Simulation summary

[r2SCAN] double perovskite Sr2GdRuO6: density = 6.30 g/cm^3, E_hull (compound itself excluded from the hull) = -15 meV/atom, cohesive energy = 5.77 eV atom⁻¹
[r2SCAN] Mg6SeS5 [C2/m]: modulus of rigidity = 55 GPa, E-modulus = 134 GPa
[linear response in r2SCAN] Sr-Ni-Ga compound SrNi3Ga2 [Cmmm], spin-orbit: if heavy: λ_e-ph = 0.46
[r2SCAN's bands fitted to HSE06's (with spin-orbit coupling)] calcium lead selenide (Ca3PbSe4) [Pm-3m]: E_CBM − E_VBM of the bands used (HSE06+SOC) = 0.25 eV
[r2SCAN] Hf5C4N [Immm]: calculated electronic band gap = 0.00 eV
[r2SCAN] aluminum antimonate [Cmmm]: volume per atom = 10.2 A^3/atom
[HSE06] stannite CZGS: magnetic moment = 0.00 Bohr magnetons per atom
[Boltzmann equation in r2SCAN+U] zinc nickel oxide (Zn2Ni11O13) [Immm]: average frequency-normalised phonon broadening at 300 K from r2SCAN+U Boltzmann transport calculations = 1.87 %
[r2SCAN] barium calcium phosphide (BaCa2P2) [P-3m1]: volume per atom = 30.9 A^3/atom
[r2SCAN] Sc-Rh-Sn compound ScRh2Sn2 [P4/nmm]: formation energy per atom = -0.53 eV atom⁻¹
[r2SCAN+rVV10] pilsenite (Bi4Te3): density = 8.35 g/cm^3, E_hull (compound itself excluded from the hull) = -8 meV/atom, cohesive energy = 2.73 eV atom⁻¹, electronic DOS g(E_F) = 0.02 per eV per atom; vs measured: density = 8.45 g/cm³ (pilsenite)
[r2SCAN] ordered MgSe0.2S0.8 [C2/m]: modulus of rigidity = 55 GPa, E-modulus = 133 GPa
[r2SCAN+rVV10] Sn4SbTe3 [I4/mmm], (105)-oriented surface: E_vac − E_F = 4.40 eV
[HSE06] cesium manganese fluoride (Cs3MnF7) [P4/mbm], wavelength: 193: real part of the complex refractive index at 193 nm from HSE06 bands = 1.99, birefringence Δn (λ = 193 nm, HSE06 bands) = 0.040
[r2SCAN] In3GaO6 [Ia-3], (332) surface: γ_surf = 1.12 J/m2
[r2SCAN+rVV10] titanium niobium carbide (TiNb2C3) [P-3m1]: density = 6.88 g/cm^3, E_hull (compound itself excluded from the hull) = 10 meV/atom, cohesive energy = 7.73 eV atom⁻¹, electronic DOS g(E_F) = 0.31 per eV per atom
[r2SCAN] Ca4Nb2O9 [P-3c1]: bulk elastic modulus = 126 GPa
[r2SCAN+rVV10] copper antimonide (CuSb3) [R-3m]: modulus of rigidity = 29 GPa, E-modulus = 78 GPa
[r2SCAN] K4Si23 clathrate: bulk elastic modulus = 80 GPa; vs measured: bulk modulus = 86 GPa (clathrate, 298 K, XRD)
[r2SCAN+rVV10] ordered Sb2Se0.75S2.25 [P-1]: magnetic moment = 0.00 Bohr magnetons per atom
[r2SCAN] LiSrCu [Pnma], (102) surface: E_vac − E_F = 2.69 eV
[HSE06] monoclinic lanthanum tantalate: calculated electronic band gap = 5.06 eV
[PBEsol] strontium niobium oxide (Sr2NbO4) [I4/mmm] (remark: the magnetic order is undecided): maximum local magnetic moment = 0.12 μ_B, saturation magnetization = 0.00 T, absolute value of the spin polarization at E_F = 0.00 %, min(E_non-FM) − E_FM = -1 meV per magnetic atom
[HSE06] Ca3Al2O6 [I4/mmm]: HSE06 BTE lattice thermal conductivity κ_L in the best-conducting direction at 300 K = 8.04 W/m-K
[r2SCAN+rVV10] NaZn2InTe4 [I-42m], (102) surface (remark: perhaps lowered by a distortion): γ_surf = 0.34 J/m2
[r2SCAN] inverse spinel magnesium ferrite [P4_122]: volume per atom = 10.4 A^3/atom; vs measured: volume = 9.98 Å³/atom (diffraction)
[Boltzmann equation in the hybrid HSE06, with K's mass set to 133] potassium sodium indium antimonide (K2NaInSb2) [Cmce], temperature: 300, mass of: K, mass: 133.0: relative coherence contribution to the lattice thermal conductivity at 300 K (BTE, HSE06, mass of one element modified) = 10.82 %, four-phonon scattering fraction for heat-carrying phonons at 300 K (BTE, HSE06, one element's mass changed) = 11.7 %, 50% heat accumulation mean free path Λ_50 at 300 K from the Boltzmann transport equation (HSE06, mass substitution on one element) = 28.0 nm, lattice thermal conductivity along the a axis at 300 K from the Boltzmann transport equation using HSE06, with the mass of one element altered = 1.09 W/m-K, κ_ph,b (300 K, HSE06 BTE, modified mass for one atomic species) = 0.57 W/m-K, lattice thermal conductivity along the c axis at 300 K (BTE, HSE06) with the atomic mass of one element altered = 1.15 W/m-K
[HSE06] silver beryllium tin selenide (Ag2BeSnSe4) [I-42m]: HSE06 maximum zone-center phonon frequency without the non-analytical term correction = 495 1/cm, IR intensity of the strongest mode (HSE06) = 941 km/mol per formula unit, summed intensity of all IR-active modes per unit volume with the HSE06 hybrid functional = 9.39 km/mol per Å³, strongest IR line intensity normalized to the sum of all IR intensities, calculated with HSE06 = 51 %, wavenumber of the most intense infrared band calculated with HSE06 = 408 1/cm
[r2SCAN] manganese ruthenium germanide (Mn4RuGe) [Cmmm]: density = 7.68 g/cm^3, E_hull (compound itself excluded from the hull) = 54 meV/atom, cohesive energy = 3.98 eV atom⁻¹, electronic DOS g(E_F) = 0.60 per eV per atom
[Boltzmann equation in PET-MAD, on a structure that the potential relaxed and DFT didn't] CdTe [F-43m], temperature: 300, grain: 20: average lattice thermal conductivity at 300 K from the Boltzmann transport equation with a machine-learned potential = 5.56 W/m-K, lattice thermal conductivity along the most conductive direction at 300 K from the Boltzmann transport equation with a machine-learned potential = 5.56 W/m-K, Boltzmann-transport lattice thermal conductivity κ_l along the poorest-conducting direction at 300 K from a machine-learned force field = 5.56 W/m-K, max-to-min anisotropy ratio of the phonon thermal conductivity at 300 K from BTE calculations with a machine-learned force field = 1.00, direction-averaged LTC in the isotopically pure limit at 300 K (MLP-based phonon BTE) = 5.67 W/m-K, average phonon linewidth-to-frequency ratio at 300 K from the Boltzmann transport equation with a machine-learned interatomic potential = 3.17 %; vs measured: thermal conductivity = 7.5 W/(m K) (300 K)
[r2SCAN, with HSE06's ε∞] manganese indium aluminum sulfide (MnInAlS4) [I-4]: wavenumber of the highest vibrational mode at the Brillouin zone center with TO–LO splitting = 464 1/cm, maximum refractive index n over all polarization directions = 2.22
[G0W0 from r2SCAN (with r2SCAN's spin-orbit coupling added)] stibnite Sb2S3 [Pnma]: calculated direct bandgap E_g,dir (G0W0 with SOC) = 1.92 eV, calculated G₀W₀+SOC gap difference E_g(direct) − E_g(fundamental) = 0.07 eV